DFT results

a learned potential, on a structure that the potential relaxed and DFT didn't predicts that triclinic KCa4GdF12 [P1] has a volume by a learned potential, on a structure that it relaxed and DFT didn't of 13.74 Å³ per atom, a formation energy by a learned potential, on a structure that it relaxed and DFT didn't of -4.064 eV per atom and an energy above rivals by a learned potential, on a structure that it relaxed and DFT didn't of 100 meV per atom.

a learned potential, on a structure that the potential relaxed and DFT didn't gives tetragonal Tc2AlSi [P4/mmm] a volume by a learned potential, on a structure that it relaxed and DFT didn't of 13.35 Å³ per atom, a formation energy by a learned potential, on a structure that it relaxed and DFT didn't of -0.357 eV per atom and an energy above rivals by a learned potential, on a structure that it relaxed and DFT didn't of 168 meV per atom.

a learned potential, on a structure that the potential relaxed and DFT didn't predicts that cubic Mn8Pd15Ge8H [F-43m] has a volume by a learned potential, on a structure that it relaxed and DFT didn't of 14.35 Å³ per atom, a formation energy by a learned potential, on a structure that it relaxed and DFT didn't of -0.431 eV per atom and an energy above rivals by a learned potential, on a structure that it relaxed and DFT didn't of 52 meV per atom.

a learned potential, on a structure that the potential relaxed and DFT didn't predicts that KNa4Pt7Cu3 [C2/m] has a volume by a learned potential, on a structure that it relaxed and DFT didn't of 17.11 Å³ per atom, a formation energy by a learned potential, on a structure that it relaxed and DFT didn't of -0.144 eV per atom and an energy above rivals by a learned potential, on a structure that it relaxed and DFT didn't of 44 meV per atom.

a learned potential, on a structure that the potential relaxed and DFT didn't gives orthorhombic Na5ScO4 [Pmmn] a volume by a learned potential, on a structure that it relaxed and DFT didn't of 14.90 Å³ per atom, a formation energy by a learned potential, on a structure that it relaxed and DFT didn't of -2.096 eV per atom and an energy above rivals by a learned potential, on a structure that it relaxed and DFT didn't of 37 meV per atom.

a learned potential, on a structure that the potential relaxed and DFT didn't predicts that Ba2CdO3 [Immm] has a volume by a learned potential, on a structure that it relaxed and DFT didn't of 18.45 Å³ per atom, a formation energy by a learned potential, on a structure that it relaxed and DFT didn't of -2.303 eV per atom and an energy above rivals by a learned potential, on a structure that it relaxed and DFT didn't of 80 meV per atom.

a learned potential, on a structure that the potential relaxed and DFT didn't gives Cs5Ge3 [P-62m] a volume by a learned potential, on a structure that it relaxed and DFT didn't of 55.15 Å³ per atom, a formation energy by a learned potential, on a structure that it relaxed and DFT didn't of -0.047 eV per atom and an energy above rivals by a learned potential, on a structure that it relaxed and DFT didn't of 154 meV per atom.

a learned potential, on a structure that the potential relaxed and DFT didn't gives hexagonal lanthanum tristannide (LaSn3) [P63/mmc] a volume by a learned potential, on a structure that it relaxed and DFT didn't of 26.91 Å³ per atom, a formation energy by a learned potential, on a structure that it relaxed and DFT didn't of -0.575 eV per atom and an energy above rivals by a learned potential, on a structure that it relaxed and DFT didn't of 55 meV per atom. When LaSn3 (AuCu3 type, Pm-3m) is measured, the formation enthalpy is -60.25 kcal/mol (298 K, DTA). When LaSn3 (Pm-3m) is measured, the volume is 27.34 Å³/atom (diffraction).